DFT results

PET-OMat-S (machine-learned potential) gives Zr$_4$NiPtGe$_2$Si$_2$ (Cm) a bulk modulus of 149 GPa.
mBEEF predicts that the (010) surface plane of HfTiNiSi$_3$ (hafnium titanium nickel silicide) (Amm2) (3.7 Å slab) has a magnetic moment of 0.36 μB per atom.
PET-OMat-S (machine-learned potential) predicts that the point defect Sb$_\text{Ge}$ (site 4 of 12) in SnGe$_6$Si (Cm) (1-in-36 replacement) has a substitution energy of 0.49 eV.
r2SCAN+D3(BJ) gives the point defect Hf$_\text{Sn}$ in TiSnSe$_4$ (titanium tin selenide) (P-1) (1-in-4 replacement) a substitution energy of -3.45 eV.
HSE06 gives the point defect Pb$_\text{Hf}$ in HfTi$_4$NbN$_6$ (hafnium titanium niobium nitride) (P4mm) (1-in-4 replacement) a substitution energy of 6.76 eV.
HSE06 gives the point defect Cd$_\text{Ca}$ in Ca$_2$MgPd$_4$Sb$_3$ (calcium magnesium palladium antimonide) (P-4m2) (1-in-8 replacement) a density of states within about 0.4 eV of the Fermi level of 0.383 states/eV per atom.
mBJ predicts that Y substituting for Te in TeO3 (R-3c) (1 in 8) has a net spin moment of the cell of 3 μB and a largest spin moment on one atom of 0.410 μB.
TASK gives Pt$_5$Se$_9$Te (P1) a density of states within about 0.4 eV of the Fermi level of 0.211 states/eV per atom.
PBEsol+SOC gives the (100) face of Mn$_2$Si$_2$Y (I4/mmm, No. 139) (3.8 Å thin film) a surface energy of 2.26 J/m².
EAM (force field) predicts that intermetallic TiCo$_2$Pt (P4/mmm) has a bulk modulus of 194 GPa.
vdW-DF gives intermetallic Au$_7$CdAg$_2$ (C2/m) a density of states within about 0.4 eV of the Fermi level of 0.258 states/eV per atom.
PBEsol predicts that a neutral B interstitial in YRhAu2 (P4/mmm) (32-atom cell) (remark: doubtful) has a density of states within about 0.4 eV of the Fermi level of 0.351 states/eV per atom.
rev-vdW-DF2 gives LaCN$_2$F(110) surface (P2$_1$/m) (12.6 Å slab) an electron affinity of 2.56 eV.
PBEsol gives PbSn$_3$Se$_4$ (lead tin selenide) (Cmmm) a density of 6.808 g/cm³, a mean distance to the nearest neighbour of 2.976 Å, a lattice constant a of 8.472 Å, a lattice constant b of 11.97 Å, a lattice constant c of 4.229 Å and a mean distance from Se to its 6 nearest neighbours of 2.993 Å.
MACE-MPA-0 (machine-learned potential) predicts that Sr3GeN3 (R-3) has a volume of 19.1 Å³ per atom.
PBEsol+SOC gives the (100) face of B$_2$Mn$_2$Y (I4/mmm, No. 139) (3.4 Å thin film) a magnetic moment of 1.11 μB per atom.
rVV10 gives HfTaSe (hafnium tantalum selenide) (P4/nmm) a volume of 20.7 Å³ per atom.
r²SCAN gives the (10-10) surface of Ca2Mg3Ag (P63/mmc) (5.3 Å film) a mean distance to the nearest neighbour of 3.112 Å, a distance between the film's outermost nuclei of 3.649 Å and a shortest distance between two atoms of 2.939 Å.
PBEsol gives the (11-20) surface plane of LiSrZnF$_6$ (lithium strontium zinc fluoride) (P312) (5.1 Å slab) a density of states within about 0.2 eV of the Fermi level of 1.116 states/eV per atom.
r²SCAN predicts that Ca$_4$N$_2$ClI(11-20) surface (R-3m) (9.2 Å slab) has an ionization energy of 3.32 eV.
r²SCAN predicts that a neutral O interstitial in Au2Zn3Sn2 (P63/mmc) (42-atom cell, from the pure elements) has a formation energy of -1.70 eV.
MACE-MPA-0 (machine-learned potential) gives Au substituting for W in WP2 (Cmc21) (1 in 12) a substitution energy of 3.32 eV.
rev-vdW-DF2 gives a sheet of WMo$_2$S$_4$Te$_2$ (Cm) (number of layers: 2) an electron affinity of 3.92 eV.
mBEEF predicts that the point defect Cd$_\text{Zn}$ (site 1 of 3) in Mg$_2$Zn$_5$O$_7$ (magnesium zinc oxide) (C2/m) (1-in-15 replacement) (remark: doubtful: it includes the strain energy of another functional's geometry) has a substitution energy of 1.18 eV.
PBEsol predicts that Ag2TbSi2 (I4/mmm) has a lattice constant a of 4.102 Å, a lattice constant c of 10.65 Å, a density of 7.983 g/cm³, a mean distance to the nearest neighbour of 2.559 Å and a shortest distance between two atoms of 2.284 Å. Experiment gives Ag2TbSi2 (I4/mmm) a = 4.13, c = 10.722 Å (diffraction).
PET-OMat-S (machine-learned potential) predicts that the point defect Be$_\text{Al}$ (next to 1 As and 3 P) in In$_2$Al$_3$P$_2$As$_3$ (Cm) (1-in-15 replacement) has a substitution energy of 0.88 eV.
HSE06 gives the point defect H$_\text{i}^{0}$ in Li$_2$HfF$_6$ (lithium hafnium fluoride) (P-31m) (27-atom supercell) a net spin moment of the cell of 1 μB.
HSE06 predicts that intermetallic Ga$_7$Al$_3$(110) surface (C2/m) (15.3 Å slab) has a density of states within about 0.2 eV of the Fermi level of 0.355 states/eV per atom.
GAM gives intermetallic Co$_4$Pd$_3$Ni$_3$ (P3m1) a density of states within about 0.4 eV of the Fermi level of 1.151 states/eV per atom, a spin polarisation near the Fermi level of -73.51 % and a largest spin moment on one atom of 1.995 μB.
r²SCAN gives NaAgBaFeV$_2$O$_8$ (P3m1) a volume of 12.9 Å³ per atom.
HSE06 gives intermetallic Zr$_5$IrGa$_2$ (I4/mmm) a density of states within about 0.4 eV of the Fermi level of 0.578 states/eV per atom.
r2SCAN+SOC gives the point defect Pb$_\text{Ag}$ (next to 10 Ag and 2 Sn) in intermetallic Ag$_8$Sn (I4/mmm) (1-in-24 replacement) (remark: doubtful: it includes the strain energy of another functional's geometry) a substitution energy of 0.70 eV.